Zr6GaP2 (P-62m); LDA+SOC; density of states within about 0.2 eV of the Fermi energy: 0.417 states/eV per atom
Ga3Al4P6As (R3m), +2.4% biaxial strain in the (0001) plane; MACE-MPA-0 (machine-learned potential); elastic strain energy: 13.55 meV per atom; mean in-plane normal stress in the tension-positive convention: 4.144 GPa
ScOI (Pmmn); MVS; hole eff. mass (directional harmonic avg.): 0.917 mₑ
YRu2NiGa4 (R-3m); HSE03; density of states within about 0.2 eV of the Fermi energy: 0.386 states/eV per atom
CoPtNi2Si4 (Fmm2), I4mm order with 100% unlike pairs; SG4; V/N: 11.9 A^3/atom
TiNbPd8 (P4/m); LDA; density of states within about 0.2 eV of the Fermi energy: 0.923 states/eV per atom
AgAuS (C2/c); r²SCAN+D3(BJ); V/N: 22.1 A^3/atom
TiCoSi (Pnma); r²SCAN; density of states within about 0.4 eV of the Fermi energy: 0.711 states/eV per atom
Ni2Fe2Co2Pd (Pm), Pm order with 42% unlike pairs; r²SCAN (remark: doubtful: it includes the strain energy of another functional's geometry); E_rel (reference: Pm ordering, 46% unlike pairs): 1.633 meV per atom
Ca2MnBr6 (R-3); Hartree-Fock; magnetic moment: 0.56 μB per atom
NbI5 (P-1), at 8 GPa; r²SCAN+D3(BJ); length of lattice vector a: 6.471 angstrom; cell parameter along the b axis: 7.043 angstrom; length of lattice vector c: 9.566 angstrom; theoretical density: 6.679 g/cm³; ⟨d_NN⟩: 2.663 angstrom; shortest Nb–neighbor distance in the first coordination shell: 2.605 angstrom [expt.: NbI5 (P-1): a = 7.591, b = 10.322, c = 6.977 Å (X-ray diffraction, on the paper's own axes); NbI5 (monoclinic, P21/c) at ambient pressure: density 5.32 g/cm³ (298 K)]
TaIrO4 (Pmn21); LDA; density of states within about 0.4 eV of the Fermi energy: 0.341 states/eV per atom